{"formula": "CsNaCrCl6", "sg": "#149", "xc": "MVS", "net magnetic moment μ [Bohr magnetons per atom]": 0.22}
{"formula": "Ba2Co3IrCu2", "sg": "#6", "xc": "DFT (r2SCAN)", "net magnetic moment μ [Bohr magnetons per atom]": 0.56}
{"formula": "TiCo2Ge", "sg": "#225", "case": "(110)-plane biaxial strain: +1%", "xc": "SCAN", "net magnetic moment μ [Bohr magnetons per atom]": 0.50, "observed": "unstrained TiCo2Ge (L2_1 Heusler, Fm-3m): saturation moment per atom = 0.485 μB (5 K, SQUID magnetometry)"}
{"formula": "Co4CuAgAl4", "sg": "Pm", "xc": "DFT (r2SCAN)", "net magnetic moment μ [Bohr magnetons per atom]": 0.58}
{"formula": "LaCoAs", "sg": "#109", "xc": "AM05+SOC", "net magnetic moment μ [Bohr magnetons per atom]": 0.10}
{"formula": "Mg3MnSe2Te2", "sg": "R3m", "xc": "TM", "remark": "not the ground state", "net magnetic moment μ [Bohr magnetons per atom]": 0.62}
{"formula": "2H-VTe2", "xc": "DFT-LDA", "net magnetic moment μ [Bohr magnetons per atom]": 0.20}
{"formula": "MnPdPt2O6", "sg": "Cmmm", "xc": "hybrid DFT (HSE06)", "remark": "not the ground state", "net magnetic moment μ [Bohr magnetons per atom]": 0.50}
{"formula": "Mg2EuAs2", "sg": "#164", "case": "(0001)-plane biaxial strain: -0.5%", "xc": "hybrid DFT (HSE06)", "net magnetic moment μ [Bohr magnetons per atom]": 1.40}
{"formula": "anhydrous copper nitroprusside (FeCuC5N6O)", "case": "(001)-plane biaxial strain: -2.4%", "xc": "hybrid DFT (HSE06)", "net magnetic moment μ [Bohr magnetons per atom]": 0.07}
{"formula": "MnFe2Ni", "sg": "I4/mmm", "case": "-1% biaxial strain in the (001) plane", "xc": "DFT (r2SCAN)", "remark": "doubtful: it relaxed to a cell whose proportions differ from the given one's by over 8%", "net magnetic moment μ [Bohr magnetons per atom]": 2.42}
{"formula": "MnFeInGa", "sg": "#47", "case": "(010)-plane biaxial strain: -1%", "xc": "LAK", "net magnetic moment μ [Bohr magnetons per atom]": 1.51}
{"formula": "Ba2HfFeO6", "sg": "#225", "xc": "hybrid DFT (HSE06)", "net magnetic moment μ [Bohr magnetons per atom]": 0.40}
{"formula": "L12 Fe3Pt", "xc": "DFT-LDA", "net magnetic moment μ [Bohr magnetons per atom]": 2.03, "observed": "saturation moment per atom = 2.15 μB"}
{"formula": "Fe5Ni", "sg": "#123", "case": "uniaxially strained by +3% along [001]", "xc": "DFT-LDA", "remark": "not the ground state", "net magnetic moment μ [Bohr magnetons per atom]": 2.13}
{"formula": "Mn2RhIn", "sg": "F-43m", "case": "on the lattice of Mn2CoIn", "xc": "hybrid DFT (HSE06)", "net magnetic moment μ [Bohr magnetons per atom]": 2.15}
{"formula": "Ni2SnO4", "sg": "#227", "case": "lattice fixed to that of Ni2GeO4", "xc": "PBEsol+U", "net magnetic moment μ [Bohr magnetons per atom]": 0.57}
{"formula": "Rb2VCl3F", "sg": "#71", "case": "+2.4% axial strain along [001] at fixed cross-section", "xc": "mBEEF", "remark": "not the ground state", "net magnetic moment μ [Bohr magnetons per atom]": 0.43}
{"formula": "MnFe2Ge3", "sg": "#65", "xc": "MS1", "net magnetic moment μ [Bohr magnetons per atom]": 0.87}
{"formula": "FeRh3AlGa", "sg": "#139", "xc": "DFT (PBEsol)", "net magnetic moment μ [Bohr magnetons per atom]": 0.68}
{"formula": "Cd3MnSe4", "sg": "R3m", "xc": "r²SCAN+rVV10", "remark": "not the ground state", "net magnetic moment μ [Bohr magnetons per atom]": 0.62}
{"formula": "Hf2Zr3VN6", "sg": "#189", "xc": "DFT (r2SCAN)", "net magnetic moment μ [Bohr magnetons per atom]": 0.07}
{"formula": "TiAgF6", "sg": "P-1", "case": "+1% biaxial strain in the (001) plane", "xc": "DFT (r2SCAN)", "net magnetic moment μ [Bohr magnetons per atom]": 0.12}
{"formula": "Mn4Rh4Bi3Sb", "sg": "P-43m", "xc": "DFT (r2SCAN)", "net magnetic moment μ [Bohr magnetons per atom]": 1.26}